DFT results

PBEsol gives VTiSiGe (Pm) ((010)-plane biaxial strain: -0.8%) a density of states within about 0.2 eV of the Fermi energy of 0.687 states/eV per atom, a mean carrier speed at the Fermi energy of 3.299 10⁵ m/s, a strain energy E<sub>s</sub> of 0.934 meV per atom and a ⟨σ<sub>∥</sub>⟩ (tension positive) of -1.096 GPa. LAK predicts that Fe1 O6 Sn1 Sr2 (Fm-3m) has a theoretical E<sub>g</sub> of 0.00 eV. PBE predicts that a free-standing 2D crystal of V<sub>2</sub>MoO<sub>8</sub> (vanadium molybdenum oxide) (+1% uniaxial strain along the shortest lattice vector) has a directionally averaged hole effective mass (harmonic mean) of 5.393 m0, a strain energy E<sub>s</sub> of 0.518 meV per atom and a uniaxial stress (tension positive) of 0.546 N/m. PBEsol predicts that Ga<sub>3</sub>AlN<sub>4</sub> (gallium aluminum nitride) (P-43m) (uniaxial [111] strain of +1%, laterally clamped) has a lowest q = 0 optical phonon frequency ν<sub>opt</sub> (minus sign if imaginary) of 188.5 cm-1, a mean high-frequency relative permittivity of 5.562, a directionally averaged long-wavelength refractive index of 2.358 and an optical anisotropy Δn (n<sub>e</sub> − n<sub>o</sub>) of 0.014. PBE predicts that Nb<sub>3</sub>Cr<sub>2</sub>N<sub>5</sub> (niobium chromium nitride) (C2/m) (remark: without LO-TO splitting) has a top zone-centre optical mode of 563 cm-1. r2SCAN gives MnSnSe<sub>3</sub> (manganese tin selenide) (R3) (↑↓↑↓ spin stacking of (0001) planes) (remark: doubtful: it includes the strain energy of another functional's geometry) a total energy relative to the ferromagnetically initialized calculation of 52.09 meV per Mn atom. PBE predicts that PdCo<sub>5</sub>Ge<sub>2</sub>Si (Amm2) (constrained to the Pt<sub>5</sub>PdGe<sub>2</sub>Si lattice) has a magnetization M of 0.58 μ_B/atom. CHGNet 0.3.0 (machine-learned potential) gives Ba<sub>2</sub>ZrVS<sub>6</sub> (barium zirconium vanadium sulfide) (P-3m1) ((11-20)-plane biaxial strain: +1.5%) a strain energy E<sub>s</sub> of 1.613 meV per atom and a ⟨σ<sub>∥</sub>⟩ (tension positive) of 0.662 GPa. SCAN predicts that PtNi3Cu2Al4 (P3m1) (+0.5% biaxial strain in the (10-10) plane) has a density of states within about 0.2 eV of the Fermi energy of 0.499 states/eV per atom. As measured, unstrained NbLiO3 (R-3) has a volume of 11.26 Å³/atom (diffraction). r2SCAN+D3(BJ) predicts that ilmenite NbLiO<sub>3</sub> ((0001)-plane biaxial strain: +1.2%) has a cell volume per atom of 11.2 Å³ per atom. r2SCAN gives AgInCuSn (Pmn21) a cell volume per atom of 20.5 Å³ per atom. PBE gives Ga<sub>6</sub>NP<sub>3</sub>Sb<sub>2</sub> (P3m1) (constrained to the In<sub>6</sub>NP<sub>3</sub>Sb<sub>2</sub> lattice) a density of states within about 0.4 eV of the Fermi energy of 0.167 states/eV per atom. r2SCAN gives CuAlO<sub>2</sub> (copper aluminum oxide) (R3m) (remark: doubtful: it includes the strain energy of another functional's geometry) a formation energy from the elements of -1.81 eV/atom. r2SCAN predicts that TaC (tantalum carbide) (F-43m) has a density of states within about 0.2 eV of the Fermi energy of 0.319 states/eV per atom and a mean carrier speed at the Fermi energy of 7.611 10⁵ m/s. Measurements on unstrained CsCl (Pm-3m) find a volume of 34.84 Å³/atom (diffraction). PW91 gives α-CsCl (Pm-3m) ((111)-plane biaxial strain: +0.5%) a cell volume per atom of 36.8 Å³ per atom. In experiments on TaCl4 (phase not stated), the density is 4.35 g/cm³. r2SCAN gives TaCl<sub>4</sub> (tantalum chloride) (P4/mcc) a density of 3.635 g cm⁻³, a ⟨d<sub>NN</sub>⟩ of 2.537 Å, a unit cell dimension a of 7.162 Å, a unit cell dimension c of 5.749 Å and an avg. NN distance at the Cl site (5 neighbors) of 2.852 Å. r2SCAN predicts that Ga<sub>5</sub>BN<sub>4</sub>Sb<sub>2</sub> (P3m1) has a density of states within about 0.4 eV of the Fermi energy of 0.117 states/eV per atom. SevenNet-0 (machine-learned potential) predicts that W<sub>2</sub>HfCN<sub>2</sub> (P3m1) (remark: doubtful: it relaxed to a cell whose proportions differ from the given one's by over 8%) has a formation energy from the elements of -0.43 eV/atom. rSCAN gives Pt<sub>3</sub>HgO<sub>6</sub> (platinum mercury oxide) (Cmmm) a formation energy from the elements of -0.66 eV/atom. In the lab, MgKF3 (Pm-3m) shows a volume of 12.67 Å³/atom (diffraction). PBE gives cubic perovskite MgKF<sub>3</sub> (Pm-3m) a cell volume per atom of 13.2 Å³ per atom. PBEsol gives Sr<sub>2</sub>CaMoO<sub>6</sub> (strontium calcium molybdenum oxide) (Fm-3m) (P = 1.5 GPa) a lowest q = 0 optical phonon frequency ν<sub>opt</sub> (minus sign if imaginary) of -186.9 cm-1. In the lab, unstrained CoPd (phase not stated) shows an ordered moment of 1.97 μB (for Co, neutron diffraction). PBE gives intermetallic CoPd (P3m1) ((11-20)-plane biaxial strain: +1%) a density of states within about 0.2 eV of the Fermi energy of 1.206 states/eV per atom, a spin polarization ratio near the Fermi energy of -64.00 %, a largest local magnetic moment (spin contribution) of 2.001 μ_B, a strain energy E<sub>s</sub> of 2.151 meV per atom and a ⟨σ<sub>∥</sub>⟩ (tension positive) of 2.862 GPa. PBE predicts that Sn<sub>2</sub>GeSi (Pmm2) (remark: doubtful) has a density of states within about 0.2 eV of the Fermi energy of 0.078 states/eV per atom. PBEsol predicts that a free-standing 2D crystal of Al<sub>2</sub>SeS (in-plane strain: -1.5%, biaxial) (remark: doubtful) has a CBM depth below vacuum of 4.16 eV. LDA predicts that LaMnCuGe2 (I-4m2) has a magnetization M of 0.72 μ_B/atom. PBEsol predicts that KYCrO<sub>3</sub> (potassium yttrium chromium oxide) (Imm2) (remark: not the ground state; doubtful) has a largest local magnetic moment (spin contribution) of 2.224 μ_B. PBEsol gives Fe2Pt2PdNi3 (Pmm2) (-3% uniaxial strain along [001]) a unit cell dimension a of 3.675 Å, a lattice parameter b of 3.748 Å, a unit cell dimension c of 7.212 Å, a density of 13.11 g cm⁻³, a ⟨d<sub>NN</sub>⟩ of 2.545 Å and a shortest Ni–neighbor distance in the first coordination shell of 2.523 Å. PET-MAD-S 1.6+D3(BJ) (machine-learned potential) predicts that a free-standing 2D crystal of CdPSe<sub>3</sub> (in-plane strain: +1%, biaxial) (remark: doubtful; without LO-TO splitting) has a top zone-centre optical mode of 457 cm-1. vdW-DF predicts that TaMo<sub>3</sub>S<sub>8</sub> (tantalum molybdenum sulfide) (Imm2) (-1% uniaxial deformation along [001]) has a strain energy E<sub>s</sub> of 1.065 meV per atom and a stress along the uniaxial loading direction (positive for tension) of -1.694 GPa. PBE gives Ga3Al2N2As3 (R3m) (-0.75% uniaxial strain along [0001]) a unit cell dimension a of 3.716 Å, a unit cell dimension c of 45.88 Å, a density of 4.686 g cm⁻³, a ⟨d<sub>NN</sub>⟩ of 2.190 Å, a shortest Al–neighbor distance in the first coordination shell of 2.192 Å and a longest Al bond length in the first coordination shell of 2.441 Å. PBE+D3(BJ) gives TiSnS<sub>4</sub> (titanium tin sulfide) (P-3m1) (remark: without LO-TO splitting) a top zone-centre optical mode of 371 cm-1. PBE predicts that t-HfO<sub>2</sub> has an energy relative to the P21/c phase of 51.22 meV per atom.